Computed values

1. Ba2 Cu2 Ir1 O6 in R-3m: DFT-r2SCAN (remark: has imaginary modes; without LO-TO splitting) top zone-centre optical mode 679 cm-1
2. zinc-blende HgSe: r2SCAN+rVV10 (remark: without LO-TO splitting) top zone-centre optical mode 121 cm-1; vs expt.: highest zone-centre phonon 132 cm⁻¹ (far-infrared reflectivity)
3. Cu5 O13 Sc5 in P1: PBEsol+U (remark: without LO-TO splitting) top zone-centre optical mode 661 cm-1
4. Ni1 O3 Sn1 in R3c: r2SCAN+U (remark: without LO-TO splitting) top zone-centre optical mode 691 cm-1
5. WMo2Te6 in P3m1: r2SCAN+rVV10 (remark: without LO-TO splitting) top zone-centre optical mode 293 cm-1
6. CuZn2Ta2O8 in C2/c: DFT-r2SCAN (remark: has imaginary modes; without LO-TO splitting) top zone-centre optical mode 845 cm-1
7. Co8 Ir1 in I4/mmm: DFT-r2SCAN (remark: without LO-TO splitting) top zone-centre optical mode 279 cm-1
8. B2 Cs1 O6 Ta1 in Pmn21: DFT-r2SCAN (remark: without LO-TO splitting) top zone-centre optical mode 1532 cm-1
9. N4 Sr1 Zn1 Zr2 in Cmcm: DFT-r2SCAN (remark: without LO-TO splitting) top zone-centre optical mode 758 cm-1
10. Cu1 Er2 Ge4 O12 in P-1: DFT-r2SCAN (remark: without LO-TO splitting) top zone-centre optical mode 891 cm-1
11. Ca1 Cr1 O6 Te1 in P-31c: DFT-r2SCAN (remark: without LO-TO splitting) top zone-centre optical mode 739 cm-1
12. ceria (CeO2) in Fm-3m: DFT-r2SCAN (remark: without LO-TO splitting) top zone-centre optical mode 435 cm-1; vs expt.: highest zone-centre phonon 462 cm⁻¹ (cubic fluorite, powder, Raman spectroscopy)
13. o-MgB12C2: DFT-r2SCAN (remark: without LO-TO splitting) top zone-centre optical mode 1241 cm-1
14. Lu2 O7 Ti2 in C2/m: DFT-r2SCAN (remark: without LO-TO splitting) top zone-centre optical mode 857 cm-1
15. Co3 Mn1 O8 in R-3m: r2SCAN+U+rVV10 (remark: without LO-TO splitting) top zone-centre optical mode 637 cm-1
16. zircon-type EuCrO4: DFT-r2SCAN (remark: without LO-TO splitting) top zone-centre optical mode 871 cm-1